## MgZnGe2O6 in Cm
r2SCAN results
mean electron effective mass: 0.32 electron masses

## hexagonal TlScS₂ in P6₃/mmc, +2% isotropic strain within the (101̄0) plane
r2SCAN results
lattice constant c: 15.26 Å
density: 5.456 g/cm³
mean distance to the nearest neighbour: 2.753 Å
shortest distance from Tl to its first shell of neighbours: 3.228 Å
longest distance from Tl to its first shell of neighbours: 3.253 Å
strain normal to the (10-10) plane: -1.219 %
observed: unstrained TlScS2 (P63/mmc): a = 3.761, c = 14.942 Å (powder)